Calculations on Ge4SnSSe4 (space group R3m) (+2.25% uniaxial strain along [1-100]) with SCAN+rVV10 yield a calculated band gap of 0.36 eV.
Calculations on trigonal In3AlN3Sb (space group P3m1, no. 156) with HSE06 yield a calculated band gap of 0.00 eV.
With vdW-DF-cx, we obtain for rhombohedral Ge9C (space group R3m, no. 160) a calculated band gap of 0.00 eV.
With LAK, we obtain for TaNbWMo3 (space group Pm) a calculated band gap of 0.00 eV.
With optB86b-vdW, we obtain for tetragonal BaCaF4 (space group I41/amd, no. 141) a calculated band gap of 6.65 eV.
Calculations on tetragonal MoRh6Ga (space group P4/mmm, no. 123) with HSE06 yield a calculated band gap of 0.00 eV.
Calculations on monoclinic B2S2O9 (space group C2, no. 5) with HSE06+D3(BJ) yield a calculated band gap of 9.26 eV.
With HSE12s, we obtain for MgPtPd2 (space group P4/mmm) (+1% biaxial strain in the (001) plane) a calculated band gap of 0.00 eV.
With SOGGA, we obtain for LaAgMgGa4 (space group P4/mmm) a calculated band gap of 0.00 eV.
Calculations on orthorhombic Co6Zn3Si2Ge (space group Cmmm, no. 65) ((001) plane strained biaxially by +2%, remaining dimensions unchanged) with r²SCAN yield a calculated band gap of 0.00 eV.
With HSE06, we obtain for Mg2Zn2Se3S (space group C2) a calculated band gap of 3.19 eV.
Calculations on tetragonal TiPdCu (space group I4mm, no. 107) with HISS+SOC yield a calculated band gap of 0.00 eV.
As measured, LaScO3 (Pnma) has a band gap of 6.0 eV (onset of optical conductivity). With HSE12s, we obtain for monoclinic lanthanum scandium oxide (space group P21/m, no. 11) a calculated band gap of 5.51 eV.
Calculations on trigonal Cs2LiRhBr6 (space group P-3m1, no. 164) with HSE06 yield a calculated band gap of 3.10 eV.
With HISS, we obtain for tetragonal CuPO2 (space group I-42d, no. 122) (in the CuBO2 lattice) a calculated band gap of 0.00 eV.
Measurements on unstrained S (orthorhombic, Fddd) find a band gap of 2.6 eV. With LDA, we obtain for orthorhombic elemental sulfur (space group C2221, no. 20) ((001) plane strained biaxially by +1.5%, remaining dimensions unchanged) a calculated band gap of 1.79 eV.
Calculations on delta-Pd2Al3 (space group P-3m1) (+2% biaxial strain in the (11-20) plane) with HSE06 yield a calculated band gap of 0.00 eV.
With LDA, we obtain for trigonal Ge2As2Te5 (space group P-3m1, no. 164) a calculated band gap of 0.15 eV.
With vdW-DF2, we obtain for rock-salt YAs (space group Fm-3m) a calculated band gap of 0.00 eV.
With revPBE0, we obtain for monoclinic SnBr2I2 (space group C2/c, no. 15) (P = 1.5 GPa) a calculated band gap of 3.63 eV.
With HSE06, we obtain for tetragonal Ga3NP2 (space group I-4m2, no. 119) a calculated band gap of 1.11 eV.
With HSE06, we obtain for trigonal AlBN2 (space group P3m1, no. 156) ((0001)-plane biaxial strain: +0.5%) a calculated band gap of 5.71 eV.
With vdW-DF2, we obtain for tetragonal Rb2AsOF5 (space group I4mm, no. 107) ((110)-plane biaxial strain: -0.5%) a calculated band gap of 2.36 eV.
Calculations on orthorhombic GaAl2P2Sb (space group Imm2, no. 44) (in the GaAl2P2As lattice) with HSE06 yield a calculated band gap of 1.41 eV.